1. SnMg$_{2}$Se$_{4}$ (space group Fd-3m, cubic), +1.6% isotropic strain within the (001) plane: hybrid DFT (HSE06) volume 24.9 Å³/atom
2. SiO2 (space group P6322), -1% uniaxial strain along [1-100]: non-SCC DFTB (tight binding) volume 14.6 Å³/atom [experiment: unstrained SiO2 (P3121): volume = 12.58 Å³/atom (diffraction)]
3. PdTiGe (space group P-62m, hexagonal): DFT (PBEsol) volume 15.2 Å³/atom [experiment: volume = 15.52 Å³/atom (293 K, diffraction)]
4. RuInO$_{3}$ (space group Pnma, orthorhombic): DFT (r2SCAN) volume 11.2 Å³/atom
5. Ta$_{3}$ZrC$_{4}$ (space group C2/m, monoclinic), ε_[100] = +0.8%, uniaxial: DFT (r2SCAN) volume 11.6 Å³/atom
6. C28H10F8Te4 (space group P21/c): rVV10 volume 12.4 Å³/atom
7. CCl$_{3}$F$_{3}$Si (space group C2/m, monoclinic): DFT (LDA) volume 18.4 Å³/atom [experiment: volume = 21.24 Å³/atom (diffraction)]
8. AuYO$_{2}$ (space group P6$_{3}$/mmc, hexagonal), ε_[11-20] = -1.5%, uniaxial: DFT (PBEsol) volume 16.0 Å³/atom
9. BeHg$_{2}$Te$_{3}$ (space group P-3m1, trigonal): DFT (r2SCAN) volume 25.3 Å³/atom
10. InAg$_{2}$F$_{5}$ (space group Cmcm, orthorhombic), -1% isotropic strain within the (010) plane: SevenNet-0+D3(BJ) (machine-learned potential) volume 17.8 Å³/atom
11. Ta$_{2}$PtTe$_{5}$Se (space group Cm, monoclinic): r²SCAN+rVV10 volume 26.8 Å³/atom
12. ordered Ba$_{0.5}$Sr$_{0.5}$O (space group P-6m2, hexagonal): rigid-ion Morse (force field) volume 18.9 Å³/atom
13. nickel (space group I4/mmm, tetragonal): DFT (PBEsol) volume 10.5 Å³/atom [experiment: Ni (Fm-3m): volume = 10.94 Å³/atom (diffraction)]
14. eta-Ni$_{3}$Ti (space group P6$_{3}$/mmc, hexagonal): MEAM (force field) volume 12.0 Å³/atom [experiment: volume = 11.67 Å³/atom (diffraction)]
15. MnLaSbO$_{6}$ (space group P312, trigonal), pressure: 9 GPa: DFT (PBEsol) volume 12.4 Å³/atom
16. Pt2NiCo3 (space group C2/m): r²SCAN+rVV10 volume 12.4 Å³/atom